Simulation summary

## Ga4NAs3 (space group Pmm2)
r2SCAN meta-GGA results
remark: without LO-TO splitting
highest Γ-point phonon frequency: 545 cm⁻¹

## Ba2CrNbO6 (space group Fm-3m)
DFT (PBEsol) results
remark: not the ground state
cell volume per atom: 12.7 Å³/atom

## skippenite (Bi2Se2Te)
rev-vdW-DF2 results
remark: without LO-TO splitting
highest Γ-point phonon frequency: 163 cm⁻¹
measured: highest zone-centre phonon 159 cm⁻¹ (rhombohedral tetradymite-type, 300 K, polarised micro-Raman)

## L12 Fe3Ga (space group Pm-3m)
DFT (PBEsol) results
DOS near E_F (about ±0.2 eV): 0.562 states/eV per atom
⟨v_F⟩: 2.608 10⁵ m/s
electron spin polarization in an energy window around E_F: -0.78 %
maximum site-projected spin moment: 2.342 μ_B
measured: Fe3Ga (Fm-3m): ordered moment 2.18 μB (for Fe, 298 K, site D)

## SnGeO4 (space group I-4m2), -1.6% isotropic strain within the (001) plane
r2SCAN meta-GGA results
lattice strain Δd/d_0 of the (001) planes: 1.841 %

## NaCuHgSnSSe3 (space group P1)
HSE06 hybrid DFT results
cell volume per atom: 26.7 Å³/atom

## Ga3AlPSb3 (space group Cm), -2% biaxial strain in the (010) plane
r²SCAN+D4 results
theoretical lowest direct band-gap energy E_dir: 0.375 eV

## HfZr2S6 (space group C2/m)
DFT-LDA results
reciprocal of the direction-averaged inverse hole effective mass: 0.739 m0

## In3Ga5Se5S3 (space group P3m1), at 2 GPa
r²SCAN+D3(BJ) results
remark: without LO-TO splitting
highest Γ-point phonon frequency: 331 cm⁻¹

## PbSbNO2 (space group Ima2)
r2SCAN meta-GGA results
cell volume per atom: 13.4 Å³/atom

## SnCoGe (space group F-43m)
DFT (PBEsol) results
bulk modulus K: 121 GPa

## PbScO2F (space group P2_1/m)
HSE06 hybrid DFT results
theoretical band gap: 3.83 eV